Simulation summary

At the r2SCAN level, orthorhombic WSnTe4 (Imma) shows a lattice constant a of 7.389 Å, a lattice constant b of 8.808 Å, a lattice constant c of 12.03 Å, a density of 6.897 g/cm³, a mean distance to the nearest neighbour of 2.769 Å and a mean distance from Te to its 3 nearest neighbours of 2.873 Å.
According to r2SCAN+D3(BJ), monoclinic Mo4Se5S3 (Cm) has a lattice constant a of 26.21 Å, a lattice constant b of 3.251 Å and a lattice constant c of 5.622 Å.
At the PBE level, hexagonal NbSi2 shows a lattice constant a of 4.812 Å, a lattice constant c of 6.611 Å, a density of 5.601 g/cm³, a mean distance to the nearest neighbour of 2.589 Å and a shortest distance between two atoms of 2.573 Å. Measurements on NbSi2 (P6422) find a = 4.78, c = 6.56 Å (hexagonal) and a density of 5.66 g/cm³ (C40).
At the PBE level, rhombohedral Mg2BeCd2Te5 (R3m) shows a lattice constant a of 4.505 Å and a lattice constant c of 55.93 Å.
At the r2SCAN level, Ga_Sc (site 1 of 3) in monoclinic Sc3InAlN5 (Cm) (site fraction 1/9) shows a lattice constant a of 9.881 Å, a lattice constant b of 4.473 Å, a lattice constant c of 7.009 Å, a mean distance from the doped site to its 6 nearest neighbours of 2.211 Å and a change in volume per atom of -1.014 %.
According to r2SCAN, Ge_Ga (next to 4 Bi) in trigonal InGa2SbBi2 (P3m1) (site fraction 1/8) has a lattice constant a of 4.562 Å, a lattice constant c of 11.14 Å, a mean distance from the doped site to its 4 nearest neighbours of 2.811 Å and a change in volume per atom of 0.970 %.
At the PBEsol level, N_C (site 1 of 2) in orthorhombic Hf2TiC3 (Immm) (N doping level: 6.67%) shows a lattice constant a of 3.190 Å, a lattice constant b of 4.510 Å, a lattice constant c of 9.553 Å, a mean distance from the doped site to its 6 nearest neighbours of 2.258 Å and a change in volume per atom of -0.381 %.
According to PBEsol, bronze-phase TiO2 has a lattice constant a of 12.19 Å, a lattice constant b of 3.739 Å, a lattice constant c of 6.540 Å, a density of 3.722 g/cm³, a mean distance to the nearest neighbour of 1.854 Å and a β of the conventional cell of 107.0 °. Experimentally, TiO2 (C2/m) has a = 12.197, b = 3.754, c = 6.535 Å (on the paper's own axes) and a density of 3.73 g/cm³ (TiO2(B), monoclinic).